Benchmark for Na2SrMnV2O8 (P21/c)

Volume: calculated: r2SCAN 13.01 Å³/atom; r2SCAN+U 13.12 Å³/atom | measured: 13.29 Å³/atom (293 K, diffraction)